Calculations on Cs$_2$CuAsCl$_6$ (space group Fm$\bar{3}$m, cubic) with HSE06 hybrid DFT yield a volume per atom of 27 Å^3/atom.
With PBE0, we obtain for α-MnMoO4-type CrVO$_4$ (space group C2/m, monoclinic) a max. atomic spin moment m$_s$ of 2.825 μ_B. When CrVO4 (Cmcm) is measured, the ordered moment is 2.1 μB (for Cr, 4.2 K).
Calculations on KRuO$_3$ (space group P2$_1$/m, monoclinic) with GGA-PBEsol yield a formation enthalpy of -1.2 eV per atom.
With r2SCAN meta-GGA, we obtain for V$_2$PdAuNi$_8$ (space group P$\bar{4}$m2, tetragonal) (remark: doubtful: it includes the strain energy of another functional's geometry) a formation enthalpy of -0.1 eV per atom.
Calculations on monoclinic Sr2MnWO6 (space group P21/c) (+2.4% biaxial strain in the (100) plane, other dimensions held) with PBEsol0 (remark: not the ground state) yield a computed band-gap energy of 3.6 eV.
With B3LYP, we obtain for Mg$_2$SiO$_4$ (space group I$\bar{4}$2d, tetragonal) a computed band-gap energy of 6.9 eV. In experiments on Mg2SiO4 (forsterite, Pnma), the band gap is 8.8 eV.
Calculations on SiS$_2$ (space group P2$_1$/c, monoclinic) with r2SCAN+rVV10 yield a computed band-gap energy of 3.4 eV.
With r2SCAN meta-GGA, we obtain for Pb$_2$HgSn$_3$S$_6$ (space group C2/m, monoclinic) a threshold energy for strong absorption (10 per micrometer) of 1.381 eV, a R(589 nm) of 41.64 %, an index of refraction n for 589 nm light of 4.210, a k (589 nm) of 1.308, an index of refraction n for 193 nm light of 1.014 and a k (193 nm) of 1.848.
With optB88-vdW, we obtain for Hf2TiSiO8 (space group P2/m) (at 3 GPa) a computed band-gap energy of 2.1 eV.
Calculations on V$_5$Ge$_3$ (space group P6$_3$/mcm, hexagonal) (+3% (0001) biaxial strain) with BEEF-vdW yield a net magnetization of 0.3 μ_B/atom.
With MACE-MPA-0 (machine-learned potential), we obtain for TaNb$_2$Si$_2$ (space group P4/mbm, tetragonal) (+0.8% (110) biaxial strain) a volume per atom of 16 Å^3/atom.
Calculations on PtTeSe (space group P$\bar{3}$m1, trigonal) with rVV10 yield a formation enthalpy of -0.3 eV per atom.
Calculations on monoclinic Pb3STeSe (space group C2/m) (-1.2% biaxial strain in the (100) plane) with r2SCAN meta-GGA yield a computed minimum direct band gap of 0.746 eV.
Calculations on MgCo6GaC2 (space group Fm-3m) (+3% uniaxial strain along [111]) with GGA-PBEsol yield a volume per atom of 10 Å^3/atom.
Calculations on Nb$_2$GaC MAX phase (space group P6$_3$/mmc, hexagonal) (uniaxially strained by +1.6% along [11$\bar{2}$0]) with r2SCAN meta-GGA yield a cell parameter along the c axis of 13.46 Å, a ρ$_{calc}$ of 7.635 g/cm3, a mean nearest-neighbour distance of 2.340 Å, a shortest center-to-vertex distance in the C coordination polyhedron of 2.179 Å, a maximum first-shell bond length around carbon of 2.196 Å and a ⟨ε$_⊥$⟩ of -0.432 %. Measurements on unstrained Nb2GaC (P63/mmc) find a = 3.13, c = 13.56 Å and a density of 7.73 g/cm³.
Calculations on UAuCu$_4$ (space group F$\bar{4}$3m, cubic) (uniaxially strained by +2.4% along [001]) with GGA-PBEsol (remark: not the ground state; doubtful: a reported test of magnetic order or of stability may not show what is said of it) yield a max. atomic spin moment m$_s$ of 1.379 μ_B.
Calculations on MgSc$_2$Se$_2$S$_2$ (space group C2, monoclinic) with r2SCAN meta-GGA yield a transverse acoustic velocity v$_T$ in polycrystalline form of 1.869 km s⁻¹ and an elastic Debye temperature θ$_D$ of 206.2 K.
With HSE06 hybrid DFT, we obtain for Ba$_2$Li$_2$STeF$_2$ (space group P4mm, tetragonal) a formation enthalpy of -2.6 eV per atom.
Calculations on K$_2$CdSnI$_6$ (space group R3, rhombohedral) with r2SCAN+D3(BJ) yield a direction-averaged hole mass m$_h$ (harmonic mean) of 0.743 m_e.
With r2SCAN meta-GGA, we obtain for Pd$_3$S (space group Cmcm, orthorhombic) (uniaxially strained by -1.5% along [100]) a maximum first-shell bond length around sulfur of 2.364 Å and a ⟨ε$_⊥$⟩ of 0.720 %.
With HSE06@PBE, we obtain for Al$_2$TaNbO$_8$ (space group Cm, monoclinic) (-2% (100) biaxial strain) a computed minimum direct band gap of 5.942 eV.
With SG4, we obtain for YPdAu4 (space group Cmcm) a volume per atom of 18 Å^3/atom.
Calculations on Rb$_2$FeSe$_2$O$_6$ (space group R$\bar{3}$m, rhombohedral) with r2SCAN meta-GGA (remark: without LO-TO splitting) yield a highest-frequency Γ mode without LO–TO splitting of 787 cm^-1.
Calculations on Lu2Si2O7 (space group C2/m) with HSE06 hybrid DFT yield a computed minimum direct band gap of 6.523 eV. Experiment gives it an optical gap of 7.15 eV (10 K, exciton peak in synchrotron VUV luminescence excitation).
With PET-MAD-S 1.6 (machine-learned potential), we obtain for Pb$_2$Zn$_3$S$_4$Se (space group R3m, rhombohedral) a volume per atom of 25 Å^3/atom.
With HSE06 hybrid DFT, we obtain for Ga$_6$P$_2$BiSb$_3$ (space group P3m1, trigonal) a computed band-gap energy of 0.0 eV.
Calculations on Ga$_{10}$N$_8$AsP (space group C222, orthorhombic) with GFN1-xTB (tight binding) yield a volume per atom of 15 Å^3/atom.
With GGA-PBEsol, we obtain for HfTa$_2$W$_8$ (space group C2/m, monoclinic) (uniaxially strained by +1.5% along [001]) a volume per atom of 16 Å^3/atom.
With EAM (force field), we obtain for NiPtPd$_4$Au$_2$ (space group I4/mmm, tetragonal) (remark: without LO-TO splitting) a highest-frequency Γ mode without LO–TO splitting of 206 cm^-1.
With HSE06 hybrid DFT, we obtain for CuMn$_2$Se$_4$ (space group Fd$\bar{3}$m, cubic) (↑↑↓↓ spin order) a computed band-gap energy of 0.0 eV.
With r2SCAN meta-GGA, we obtain for MnPd$_4$ (space group P$\bar{1}$, triclinic) (uniaxially strained by +1% along [010]) a net magnetization of 0.0 μ_B/atom.
Calculations on VNi (space group Pm$\bar{3}$m, cubic) with GGA-PBEsol yield a formation enthalpy of 0.0 eV per atom.